Simulation summary

Experiment gives unstrained Li2SrGeS4 (I-42m) a volume of 20.73 Å³/atom (293 K, diffraction). With PET-MAD-S 1.6 (machine-learned potential), we obtain for tetragonal Li₂SrGeS₄ (I4̄2m) (+0.8% biaxial strain in the (001) plane) a mean atomic volume of 21 Å³ per atom. Calculations on a sheet of VSe2 with optB88-vdW (remark: doubtful) yield a magnetic moment of 0.1 μB per atom. With SevenNet-l3i5 (machine-learned potential), we obtain for orthorhombic Pb₈S₂Se₃Te₃ (Pmm2) (+2% uniaxial strain along [001], other dimensions held) a ΔE vs. the undeformed cell of 1.981 meV atom⁻¹ and a uniaxial stress (+ tensile, − compressive) of 0.936 GPa. With DFT-LDA, we obtain for tetragonal PbSnO₂ (P4mm) a calculated electronic band gap of 0.4 eV.